Calculated properties

Compound, Space group, Method, Remark, Result, experiment
tetragonal ordered AlSb0.5P0.5, #122, "strained cells' levels (r2SCAN, without spin-orbit coupling)", -, deformation potential constant E1 for electrons 2.8 eV, -
rhombohedral CsTe2O6, #166, DFT-HSE06, -, calculated direct band gap 1.55 eV, "band gap = 1.36 eV (powder, diffuse reflectance)"
tetragonal GaNaTe2, #140, DD-RSH-CAM with spin-orbit coupling, -, calculated DD-RSH-CAM Eg(min. direct) − Eg(fundamental) 0.26 eV, -
full-Heusler AlVFe2, -, time-dependent r2SCAN, -, main peak position of the TDDFT energy-loss function 22.9 eV, -
rhombohedral NbHf2C, #166, DFT-r2SCAN, -, maximum on-site magnetic moment 0.14 Bohr magnetons; magnetic polarization J 0.00 T; abs(P(EF)) 0.00 %; magnetic energy difference ΔE = E_other − EFM (lowest-energy other order) -4 meV per magnetic atom, -
Cu2CdSiSe3S, Cm, DFT-r2SCAN, without LO-TO splitting, highest Γ-point phonon frequency 461 cm-1, -
orthorhombic Ba3GeO, #62, r2SCAN+rVV10, -, formation enthalpy -1.56 eV per atom, -
trigonal RhPBr2, #156, HSE06+D3, -, formation enthalpy -0.68 eV per atom, -